We ran DFT-HSE06 on tetragonal Ge1 S5 Sr4 (I4, tetragonal) and found that its volume is 27 Å³ per atom. As measured, WTe2 (1T') has a band gap of 0.06 eV (monolayer, film, epitaxial, approximate, spin-orbit gap, STS and ARPES). We ran evGW0@r²SCAN on 2H-WTe₂ and found that its theoretical band gap is 1.2 eV. When monoclinic Ga2 In2 N2 P1 Sb1 (Pm, monoclinic) is calculated with PET-OMat-S (machine-learned potential), the shear modulus (Hill average) is 38.75 GPa, the Young's modulus (Hill average) is 99.13 GPa, the highest zone-centre vibration of the computed cell is 490.9 cm⁻¹, the Poisson's ratio (Hill average) is 0.279, the longitudinal speed of sound in a polycrystal is 4.679 km/s and the transverse speed of sound in a polycrystal is 2.590 km/s. Experiment gives unstrained ZnS (2H, P63mc) a band gap of 3.91 eV (2 K, gap at Gamma). When wurtzite ZnS (+2% (101̄0) biaxial strain, out-of-plane dimension fixed) is calculated with DD-RSH-CAM, the theoretical smallest direct gap is 3.729 eV. When tetragonal Cd1 Mg1 Te2 (P4̄m2, tetragonal) (biaxial ε∥ = +1.2%, (001) plane) is calculated with DFT-r2SCAN, the theoretical band gap is 1.9 eV. We ran r²SCAN+D3(BJ)-ATM on rhombohedral B1 Nb1 S1 (R3̄m, rhombohedral) and found that its theoretical band gap is 0.0 eV. When cubic C1 Li1 Tl1 (F4̄3m, cubic) is calculated with DFT-r2SCAN, the formation energy is 0.7 eV per atom. We ran LMBJ on Ba4ZnCuO6 (C2/m) and found that its magnetic moment is 0.1 μB per atom. We ran mBEEF on ZrTa2TiSi2 (Cm) (remark: doubtful: it includes the strain energy of another functional's geometry) and found that its formation energy is -0.6 eV per atom. When tetragonal Al1 Ga1 Li2 O4 (I4̄, tetragonal) is calculated with DFT-HSE06, the theoretical band gap is 6.0 eV. When monoclinic Br5 K2 P1 (C2, monoclinic) is calculated with DFT-PBEsol (remark: without LO-TO splitting), the highest zone-center phonon is 338 cm⁻¹. As measured, As1 Ga1 (F-43m) has a formation enthalpy of -71 kJ/mol (298 K). We ran DFT-PBEsol on tetragonal As1 Ga1 (P4₂/mnm, tetragonal) and found that its formation energy is -0.2 eV per atom. We ran AM05 on monoclinic Cl2 Pb1 (P2₁/m, monoclinic) (remark: without LO-TO splitting) and found that its highest zone-center phonon is 190 cm⁻¹. We ran DFT-r2SCAN on tetragonal Ge1 Ni2 P1 Y1 (I4mm, tetragonal) (remark: without LO-TO splitting) and found that its highest zone-center phonon is 329 cm⁻¹. We ran DFT-HSE06 on CoNiGe4 (R-3m) (at 5 GPa) and found that its theoretical band gap is 0.0 eV. When tetragonal C2 Cr1 Mo1 Ta1 V1 (P4mm, tetragonal) (ε = +2% along [110], all other strain components zero) is calculated with MS2, the density of states within about 0.2 eV of the Fermi level is 0.516 states/eV per atom. We ran DFT-r2SCAN on tetragonal Ag1 Pd1 Y2 (P4/mmm, tetragonal) and found that its density of states within about 0.2 eV of the Fermi level is 0.716 states/eV per atom, its mean Fermi velocity is 5.695 10⁵ m/s, its Drude plasma energy (mean over directions) is 5.824 eV, its Drude plasma energy (in the basal plane) is 5.861 eV, its Drude plasma energy (along c) is 5.749 eV and its resistivity times mean free path, ρλ (mean over directions) is 9.362 10⁻¹⁶ Ω m². When rhombohedral C1 Hf1 Se1 Zr1 (R3m, rhombohedral) (lattice parameters set to HfZrCS values) is calculated with GAM, the theoretical band gap is 0.0 eV. We ran DFT-PBEsol on orthorhombic Nb3 Pd2 Zr5 (Amm2, orthorhombic) and found that its density is 8.263 g/cm³, its mean distance to the nearest neighbour is 2.858 Å, its lattice constant a is 3.893 Å, its lattice constant b is 4.411 Å, its lattice constant c is 22.18 Å and its mean distance from Nb to its 14 nearest neighbours is 3.170 Å. We ran MACE-MPA-0 (machine-learned potential) on tetragonal Ba1 Mg1 O2 (P4/nmm, tetragonal) (remark: without LO-TO splitting) and found that its highest zone-center phonon is 501 cm⁻¹. When NiAs-type NbS (biaxial ε∥ = -1.5%, (101̄0) plane) is calculated with HISS, the theoretical band gap is 0.0 eV. Measurements on AgGaTe2 (I-42d) find a longitudinal speed of sound of 2.99 km/s and a Debye temperature of 212 K (chalcopyrite). When AgGaTe2 (I-42d) is calculated with DFT-r2SCAN, the elastic constant C44 is 24.82 GPa, the highest zone-centre vibration of the computed cell is 201.1 cm⁻¹, the Poisson's ratio (Hill average) is 0.327, the longitudinal speed of sound in a polycrystal is 3.472 km/s, the transverse speed of sound in a polycrystal is 1.760 km/s and the elastic Debye temperature is 187.6 K. We ran SevenNet-0 (machine-learned potential) on monoclinic Cl2 F4 Hf1 Rb2 (C2/m, monoclinic) and found that its bulk modulus is 15 GPa. In the lab, Cr2Al (I4/mmm) shows a formation enthalpy of -32.7 kJ/mol, or -0.113 eV/atom (C11). We ran PET-OMat-S (machine-learned potential) on MoSi2-type Cr₂Al and found that its formation energy is -0.1 eV per atom.